Computed values

At the DFT (PBEsol) level, tetragonal intermetallic Mg4PtCu (I422) shows an intrinsic resistivity at 300 K of 7.1 uOhm cm.
According to DFT (PBEsol), tetragonal ordered Si0.5Ge0.5O2 (I-4) has a V/N of 15.4 Å^3/atom.
At the r2SCAN+D3(BJ) level, tetragonal AgCuAsO4 (I-4) shows a V/N of 13.2 Å^3/atom.
According to MACE-MPA-0 (machine-learned potential), high-pressure rhombohedral KO3Cl (remark: doubtful: it relaxed to a cell whose proportions differ from the given one's by over 8%) has a V/N of 18.9 Å^3/atom. In the lab, KO3Cl (P21/m) shows a volume of 17.05 Å³/atom (diffraction).
At the DFT (PBEsol) level, TaNi2In (Fm-3m) (remark: without LO-TO splitting) shows an ω_max(Γ) of 198 1/cm.
At the DFT (PBEsol) level, tetragonal intermetallic IrPtSn4 (P4/mmm) (+0.8% biaxial strain in the (001) plane) (remark: without LO-TO splitting) shows an ω_max(Γ) of 190 1/cm.
According to PET-MAD-S 1.6 (machine-learned potential), monoclinic Cs2HgPo2 (C2/m) (+0.5% uniaxial strain along [001]) has a strain-induced change in total energy of 0.334 meV atom⁻¹ and a uniaxial stress σ (positive in tension) of 0.094 GPa.
At the optB88-vdW level, hexagonal TaAs (tantalum arsenide) (P-62m) shows a density of electronic states g(E) within roughly 0.2 eV on either side of the Fermi level of 0.466 states/eV per atom.
According to HSE06 hybrid DFT, tetragonal intermetallic Ti4IrCu (P4/mmm) has a density of electronic states g(E) within roughly 0.2 eV on either side of the Fermi level of 0.385 states/eV per atom, a shear modulus (VRH average) of 81.79 GPa, a Young's modulus E in the Hill approximation of 209.6 GPa, a c11 of 295.1 GPa, a c12 of 94.73 GPa and a c13 of 121.9 GPa.
According to PET-MAD-S 1.6 (machine-learned potential), hexagonal intermetallic LaPtSn (P-6m2) (-1.2% biaxial strain in the (11-20) plane) (remark: without LO-TO splitting) has an ω_max(Γ) of 177 1/cm.
At the DFT (PBEsol) level, tetragonal ordered FeAl0.25Ga0.75Ge (I4mm) shows a density of electronic states g(E) within roughly 0.4 eV on either side of the Fermi level of 0.622 states/eV per atom, a shear modulus (VRH average) of 84.96 GPa, a Young's modulus E in the Hill approximation of 213.1 GPa, a highest Gamma-point phonon wavenumber of the calculated cell of 361.4 1/cm, an energy of mixing ΔE_mix (reference states: FeAlGe and FeGaGe, both in space group P4/nmm) of -0.098 meV atom⁻¹ and a ν_VRH of 0.254.
According to DFT-LDA, rhombohedral Li4ZnN2 (lithium zinc nitride) (R-3m) has a calculated band gap of 1.04 eV.
At the rev-vdW-DF2 level, Ag2Al2Se2TeS (P1) shows an average electron effective mass of 0.15 m₀.
According to PET-OMat-S (machine-learned potential), trigonal intermetallic RuCuNiAl3 (P3m1) has a bulk modulus of 155 GPa.
According to r2SCAN meta-GGA, trigonal ordered In0.5Al0.5P (P3m1) (at 4 GPa) (remark: without LO-TO splitting) has an ω_max(Γ) of 442 1/cm.
According to DFT (PBEsol), tetragonal CuGa2PSe2 (I-4m2) has a calculated band gap of 0.16 eV.
At the PET-OMat-S (machine-learned potential) level, tetragonal CaPdRuGe2 (calcium palladium ruthenium germanide) (I-4m2) shows a frequency of the lowest Γ-point optical mode (negative values denote imaginary frequencies) of 131.1 1/cm.
At the DFT-LDA level, NaKF2 (R-3m) shows a ΔE_f of -2.86 eV per atom.
At the RPA@r2SCAN level, B1 GaAs (remark: doubtful: it includes the strain energy of another functional's geometry) shows a ΔE_f of -0.03 eV per atom. Measurements on GaAs (F-43m) find a formation enthalpy of -71 kJ/mol (298 K).
At the r2SCAN meta-GGA level, tetragonal intermetallic PdAu2In (P4/mmm) shows a V/N of 17.4 Å^3/atom.
At the DFT (PBEsol) level, SrTiIrGa (F-43m) shows a ΔE_f of -0.14 eV per atom.
According to r2SCAN meta-GGA, B19 TiAu martensite (remark: without LO-TO splitting) has an ω_max(Γ) of 210 1/cm.
According to DFT (PBEsol), RuPt2Li (P4/mmm) (on the lattice of RuPt2Au) has a density of electronic states g(E) within roughly 0.2 eV on either side of the Fermi level of 0.882 states/eV per atom, an average band velocity magnitude at E_F of 4.067 10⁵ m/s, a Drude plasma energy ħω_p averaged over directions of 5.974 eV, an ab-plane unscreened plasma frequency of 6.949 eV, a bare c-axis plasma frequency ω_p,c of 3.236 eV and a ρ_0λ averaged over transport directions of 7.375 10⁻¹⁶ Ω m².
According to vdW-DF3-opt1, monoclinic BaZrAs2O8 (C2/m) has a V/N of 15.8 Å^3/atom.
At the MVS level, triclinic Sc2AsPSe8 (P1) (remark: doubtful) shows an average electron effective mass of 0.75 m₀.
According to HSEsol, trigonal Ti4CSb2N (P-3m1) has a density of electronic states g(E) within roughly 0.2 eV on either side of the Fermi level of 0.433 states/eV per atom.
According to r2SCAN+D3(BJ), triclinic AgAuN4Te2 (P-1) has a ΔE_f of 0.05 eV per atom.
At the r2SCAN0 level, monoclinic PdSeO3 (P21/m) (-2.4% biaxial strain in the (001) plane, other dimensions held) shows a calculated min. direct gap of 4.126 eV.
According to TM, tetragonal ordered LaP0.5Sb0.5 (P4/mmm) has a density of electronic states g(E) within roughly 0.2 eV on either side of the Fermi level of 0.102 states/eV per atom.
According to MN12-SX, cubic intermetallic HfRuAl2 (F-43m) (on the lattice of TiRuAl2) has a calculated min. direct gap of 0.721 eV.
According to N12, cubic NbO (niobium oxide) (Pm-3m) (+0.5% uniaxial strain along [111]) (remark: without LO-TO splitting) has an ω_max(Γ) of 549 1/cm.
At the r2SCAN meta-GGA level, ZrWV2 (Fm-3m) shows a density ρ of 9.832 g/cc, a mean distance to the closest neighbouring atom of 2.745 Å, an a-axis length of 6.338 Å and a mean distance d_avg of the 8 nearest atoms from the V site of 2.745 Å.